DFT results

formula & space group & system & experiment & theory & remark & average volume per atom [Å^3/atom] \\
\hline
TiAl7 & Fm-3m & - & - & EAM (force field) & - & 16.5 \\
Fe2Ru9Cu & P4/mmm & biaxially strained by -0.75% in the (001) plane & - & r²SCAN & doubtful & 13.2 \\
TaW3Se8 & Imm2 & uniaxial strain ε = +0.5% along [100] & - & rev-vdW-DF2 & - & 21.0 \\
Fe2AlB2 MAB phase & - & - & volume = 9.28 Å³/atom (diffraction) & SevenNet-l3i5 (machine-learned potential) & - & 9.2 \\
MgAl2Se4 & P-42m & P-42m site ordering & - & GGA-PBEsol & - & 24.8 \\
VPb2 & Fddd & - & - & GGA-PBEsol & - & 21.6 \\
CuNi2VS4 & P-42m & - & - & PET-OMat-S (machine-learned potential) & - & 18.6 \\
CaWMnP2 & I-4m2 & -2% uniaxial strain along [100] & - & r²SCAN & doubtful & 17.8 \\
Hf3ZrO8 & Cmmm & - & - & GGA-PBEsol & - & 10.7 \\
1T-manganese ditelluride & - & - & MnTe2 (Pa-3): volume = 27.89 Å³/atom (diffraction) & r²SCAN+rVV10 & - & 26.3 \\
SnGeSeTe & R3m & biaxially strained by -1% in the (10-10) plane & - & HSE & - & 27.3 \\
BaOsFeO6 & P-31m & - & - & GGA-PBEsol & - & 14.2 \\
TiNbMo14 & Cmmm & - & - & MACE-MPA-0 (machine-learned potential) & - & 15.9 \\
CrGa3 & I4/mmm & - & - & PET-OMat-S (machine-learned potential) & not the ground state & 15.4 \\
Ag2MgSiO4 & I-4 & at p = 6 GPa & - & HSE & - & 12.4 \\
Ti4MgSiC2 & P-6m2 & - & - & r²SCAN+SOC & - & 14.1 \\
Ba6Ni5O15 & R32 & -1% biaxial strain in the (10-10) plane & - & PET-OMat-S (machine-learned potential) & - & 14.2 \\
Ru3Ir2NiAl2 & P4/mmm & - & - & GGA-PBEsol & - & 13.1 \\
U2Ru2Ga & P4/mbm & - & - & LDA & - & 17.8 \\
RbBaHgBi & F-43m & - & - & optB88-vdW & - & 40.1 \\
CuAuSn6 & R-3 & - & - & HISS & - & 24.2 \\
Ti2Co7 & C2/m & - & - & MACE-MPA-0 (machine-learned potential) & - & 12.0 \\
Hf2TiNiSi4 & Pmm2 & - & - & r²SCAN & - & 15.4 \\
Y3ScAl4 & Im-3m & - & - & GGA-PBEsol & - & 21.7 \\